First-principles data

compound, space group, case, method, remark, result, measured
Co2RhNi3Zn6, Immm, -, MACE-MPA-0 (machine-learned potential), -, average volume per atom 12.5 Å³ per atom, -
Hg2Cd2SeTe3, Pmm2, -, MS2, doubtful: it includes the strain energy of another functional's geometry, heat of formation -0.30 eV atom⁻¹, -
Ba3SiSe2S2O, Cm, -, MACE-MPA-0 (machine-learned potential), -, shear modulus (VRH average) 15.36 GPa; modulus of elasticity (Hill average) 39.76 GPa; highest Gamma-point phonon wavenumber of the calculated cell 856.4 cm-1; formation energy referenced to the R3m phases of Ba3SiS4O and Ba3SiSe4O -2.266 meV per atom; Poisson's ratio from the Hill-averaged bulk and shear moduli 0.294; longitudinal wave speed cL in a polycrystal 3.539 km/s, -
Sr2NH, P-3m1, on the lattice of Ba2NH, HSE06, -, calculated band gap Eg 2.40 eV, -
IrCsRb2O6, Fm-3m, -, GW (G0W0 from r2SCAN), -, calculated minimum direct band gap 2.160 eV; median optical excitation energy 3.716 eV, -
Hf2ZrTa3Mn6, Cmmm, -, SevenNet-l3i5 (machine-learned potential), -, average volume per atom 15.4 Å³ per atom, -
ScMoN3, Pmc21, -, r2SCAN-L, -, electron effective mass m* 0.88 m0, -
Au5Y, P6/mmm, -, MACE-MPA-0 (machine-learned potential), -, heat of formation -0.36 eV atom⁻¹, -
alpha-Sn, Fd-3m, at 2 GPa, SCAN, -, electronic DOS in a window of about ±0.2 eV centered on the Fermi energy 0.061 states/eV per atom, -
CaCs2H2F2, I4/mmm, pressurized to 1 GPa, HSE06, without LO-TO splitting, highest optical phonon frequency at Γ 951 cm-1, -
lithium hydride, R3m, "(0001) biaxial strain, ε = -4.5%", r2SCAN, -, min. optical phonon freq. at Γ (imag. as negative) 242.3 cm-1; average high-frequency dielectric constant 3.842; long-wavelength refractive index n∞ averaged over polarisation directions 1.960; extraordinary minus ordinary refractive index 0.035, "unstrained LiH (Fm-3m): electronic permittivity 3.6 (table mostly at 300 K), refractive index 1.9847 (at 589.2 nm, 298 K, prism refraction)"
Ir2CoGa, P4/mmm, -, OFR2, not the ground state, average volume per atom 13.0 Å³ per atom, -
HfSnO4, Pmn21, -, r2SCAN, doubtful: two programs disagree under PBEsol, orientation-averaged phonon thermal conductivity at room temperature for isotopically pure material 22.96 W/(m K), -
Cs3SO4H, P-43m, -, HSE06+BSE, -, index of refraction at 589 nm (excitons included) 1.814, -
InTaS2, P-6m2, "ε_[0001] = +2.4%, uniaxial", WC, doubtful, strain-induced change in total energy 4.945 meV per atom, -
Be8SeO7, P3m1, -, r2SCAN+D3(BJ), -, electron effective mass m* 0.59 m0, -
W2Ta, Cmme, -, HSE03+SOC, -, calculated band gap Eg 0.00 eV, -
Be4Se3O, Amm2, -, PBEsol, -, calculated minimum direct band gap 0.812 eV, -
MoCoN2, P63mc, -, PBEsol, -, bulk elastic modulus 301 GPa, -
Al3GaBAs5, R3m, -, PET-MAD-S 1.6 (machine-learned potential), without LO-TO splitting, highest optical phonon frequency at Γ 617 cm-1, -
Sc2STeSe, P2/m, -, rVV10, -, min. optical phonon freq. at Γ (imag. as negative) 56.30 cm-1, -
In2Se, P-3m1, -, HSE12s, -, calculated band gap Eg 0.00 eV, -
Na4KRbH6, C2/m, -, LDA, -, average volume per atom 16.5 Å³ per atom, -
akimotoite (MgSiO3), R-3, -0.75% uniaxial strain along [1-100], HSE06, -, calculated band gap Eg 8.20 eV, "unstrained MgSiO3 (enstatite, Pbca): band gap 8.8 eV (300 K, normal-incidence specular reflectance)"